{"compound": "In", "space_group": "P6_3/mmc", "method": "PBEsol", "lowest optical phonon at the zone centre (negative if imaginary) [cm⁻¹]": 17.09}
{"compound": "Mn3Co3GaGe", "space_group": "P4mm", "method": "PBEsol", "volume [Å³ per atom]": 11.4}
{"compound": "cubic GeTe", "space_group": "Fm-3m", "method": "PBEsol", "calculated smallest direct gap [eV]": 0.189}
{"compound": "K2TaSbO6", "space_group": "P4/mmm", "system": "+3% uniaxial strain along [110], other dimensions held", "method": "r2SCAN", "mean distance to the nearest neighbour [Å]": 2.165, "shortest distance from O to its first shell of neighbours [Å]": 1.979, "longest distance from O to its first shell of neighbours [Å]": 2.023}
{"compound": "Mn2NbMoO8", "space_group": "Pm", "method": "PBEsol", "remark": "doubtful", "net moment [μB per atom]": 0.62}
{"compound": "RbAuSe", "space_group": "Cmcm", "system": "+0.8% biaxial strain in the (100) plane", "experiment": "unstrained RbAuSe (Cmcm): volume 31.76 Å³/atom (diffraction)", "method": "PBEsol", "volume [Å³ per atom]": 32.5}
{"compound": "ordered W0.25Mo0.75O3", "system": "2D sheet, +2% biaxial strain in its plane", "method": "PBE", "remark": "doubtful", "hole mass (harmonic mean over directions) [m_e]": 1.590}
{"compound": "Sn2WMoSe8", "space_group": "Imm2", "method": "rev-vdW-DF2", "density of states within about 0.4 eV of the Fermi level [states/eV per atom]": 0.325}
{"compound": "ordered Ta0.25Nb0.75P", "space_group": "Cc", "system": "Cc order with 50% unlike pairs", "method": "PET-OMAD-S+D3(BJ) (machine-learned potential)", "volume [Å³ per atom]": 15.0}
{"compound": "19H-SiC", "system": "+1% biaxial strain in the (10-10) plane", "experiment": "unstrained SiC (6H, P63mc): band gap 2.86 eV (300 K)", "method": "HSE06@PBE", "calculated band gap [eV]": 2.77}
{"compound": "CaZrO3", "space_group": "Cm", "method": "r2SCAN", "shortest distance from Zr to its first shell of neighbours [Å]": 1.950, "longest distance from Zr to its first shell of neighbours [Å]": 2.309}
{"compound": "WHfCSi", "space_group": "R3m", "system": "-3% biaxial strain in the (0001) plane", "method": "PBEsol", "density of states within about 0.2 eV of the Fermi level [states/eV per atom]": 0.613, "mean Fermi velocity [10⁵ m/s]": 4.156, "energy relative to the unstrained cell [meV/atom]": 18.10, "mean in-plane stress, positive in tension [GPa]": -6.757}
{"compound": "Mg2Cu2CO", "space_group": "R3m", "method": "SevenNet-0 (machine-learned potential)", "energy of formation [eV per atom]": -0.08}
{"compound": "ScAlIn2O6", "space_group": "R3", "system": "-1.5% uniaxial strain along [0001]", "method": "PET-OMAD-S (machine-learned potential)", "energy relative to the unstrained cell [meV/atom]": 1.447, "uniaxial stress, positive in tension [GPa]": -2.800}
{"compound": "Bi3Ba4NaO", "space_group": "I4/mcm", "system": "+1% uniaxial strain along [001]", "method": "PBEsol", "remark": "doubtful: the gap is so narrow that the bands may be inverted", "hole mass (harmonic mean over directions) [m_e]": 0.563}
{"compound": "BaSrZr2O6", "space_group": "P4/mmm", "method": "PBE", "energy relative to the Amm2 structure [meV/atom]": 0.19}
{"compound": "Ni3Cu5", "space_group": "P2/m", "system": "+1.5% biaxial strain in the (010) plane", "method": "revPBE", "energy relative to the unstrained cell [meV/atom]": 4.537, "mean in-plane stress, positive in tension [GPa]": 3.922}
{"compound": "double perovskite YNaCs2Cl6", "method": "LDA", "remark": "doubtful", "hole mass (harmonic mean over directions) [m_e]": 1.706}
{"compound": "NaSbTe2", "space_group": "R-3m", "method": "r2SCAN", "remark": "doubtful: it includes the strain energy of another functional's geometry", "energy of formation [eV per atom]": -0.53}
{"compound": "ScInCu2O4", "space_group": "P-3m1", "method": "r2SCAN", "calculated smallest direct gap [eV]": 1.565}
{"compound": "SnMg2SiO6", "space_group": "R3", "method": "rigid-ion Morse (force field)", "elastic constant C44 [GPa]": 51.58, "Poisson's ratio (Hill average)": 0.302, "longitudinal speed of sound in a polycrystal [km/s]": 7.477, "transverse speed of sound in a polycrystal [km/s]": 3.980, "elastic Debye temperature [K]": 608.1}
{"compound": "AuBiSn2O6", "space_group": "Pmm2", "method": "PBEsol", "volume [Å³ per atom]": 13.9}
{"compound": "Co2W", "space_group": "Fd-3m", "method": "PBE", "calculated band gap [eV]": 0.00}
{"compound": "bcc Hf", "method": "PBE+SOC", "density of states within about 0.2 eV of the Fermi level [states/eV per atom]": 1.959}